orthorhombic TaNiB (Pnma) was studied in r²SCAN, where its formation energy per atom equals -0.67 eV/atom.
orthorhombic RbBaTaS<sub>4</sub> (Pnma) was studied in HSEsol, where its magnetic moment per atom equals 0.00 μB per atom.
Within GGA-PBE, tetragonal MgC<sub>2</sub> (P4<sub>2</sub>/mnm) is found to have a density of 2.07 g/cc, a ΔE vs. competing phases of 424 meV per atom and a crystal binding energy relative to isolated atoms of 5.32 eV/atom. In the lab, it shows a density of 2.1 g/cm³ (tetragonal).
Within r2SCAN+rVV10, tetragonal Rb<sub>2</sub>FeAuCl<sub>6</sub> (I4/mmm) is found to have a density of 4.09 g/cc, a ΔE vs. competing phases of 62 meV per atom and a crystal binding energy relative to isolated atoms of 3.28 eV/atom.
orthorhombic Mg<sub>2</sub>NbNi<sub>3</sub>As<sub>3</sub> (Imm2) was studied in r²SCAN, where its formation energy per atom equals -0.56 eV/atom.
HfRh (Pm-3m) was studied in GGA-PBE, where its cell volume per atom equals 17.6 Å^3/atom. Measurements on it find a volume of 16.80 Å³/atom (diffraction).
Ba3P14 (P-1) was studied in r2SCAN+rVV10, where its formation energy per atom equals -0.51 eV/atom.
HfZrN2 (P4/mmm) was studied in r²SCAN, where its cell volume per atom equals 11.8 Å^3/atom.
CsCl-type RuGa was studied in GGA-PBE, where its density equals 10.22 g/cc, its crystal binding energy relative to isolated atoms equals 4.96 eV/atom and its electronic density of states at the Fermi level N(E<sub>F</sub>) equals 0.96 per eV per atom.
Within r²SCAN, monoclinic CoPd<sub>3</sub>Sn<sub>4</sub> (Pm) (ISPIN = 1) is found to have a calculated bandgap energy of 0.00 eV.
Within r2SCAN+rVV10, trigonal GeF<sub>2</sub> (P3<sub>1</sub>21) is found to have a formation energy per atom of -2.20 eV/atom. In the lab, GeF2 (P212121) shows a formation enthalpy of -157.3 kcal/mol (single crystal, 298 K, fluorine bomb calorimetry).
Within r²SCAN, tetragonal Mn<sub>2</sub>Co<sub>3</sub>NiGe<sub>2</sub> (P-4m2) is found to have a formation energy per atom of -0.30 eV/atom.